DFT results

Within PBEsol, MgCaSb [I4/mmm] ([001] axis strained uniaxially by -2%) is found to have a volume per atom of 26 A^3/atom. Experimentally, unstrained BiInO3 (Pna21) has a volume of 13.99 Å³/atom (diffraction). Within PET-OMAD-S (machine-learned potential), bismuth indate [Pna2₁] ([010] axis strained uniaxially by -1.6%) is found to have a volume per atom of 14 A^3/atom.